Simulation summary

## MoGeC2 in P3m1, trigonal
r²SCAN results
volume: 12 Å³ per atom

## rock salt aluminum nitride, P = 1.5 GPa
GW (G₀W₀@PBE) results
computed smallest direct gap: 7.268 eV
experimental value: AlN (F-43m): smallest direct gap 5.93 eV (film, spectroscopic ellipsometry)

## intermetallic TiTaNb5Ru7 in Amm2, orthorhombic
PET-MAD-S 1.6 (machine-learned potential) results
lowest optical phonon at the zone centre (negative if imaginary): -56.83 cm⁻¹

## zirconium titanium silicide ZrTiSi2 in Pmn2_1, orthorhombic
MACE-MPA-0 (machine-learned potential) results
volume: 16 Å³ per atom

## magnesium zinc oxide MgZnO2 in R3m, rhombohedral
PBEsol results
computed smallest direct gap: 1.549 eV
experimental value: MgZnO2 (alloy, P63mc): band gap 4.5 eV (film)

## Zn2SnGeN4 in Pc, monoclinic, uniaxially strained by +0.75% along [001]
HSE06@PBE results
computed band gap: 1.9 eV

## KCuH3 in I4/mcm
LDA results
computed band gap: 0.0 eV

## TaSnS3Se in P3m1, trigonal
LAK results
remark: doubtful: it includes the strain energy of another functional's geometry
energy of formation: -0.5 eV per atom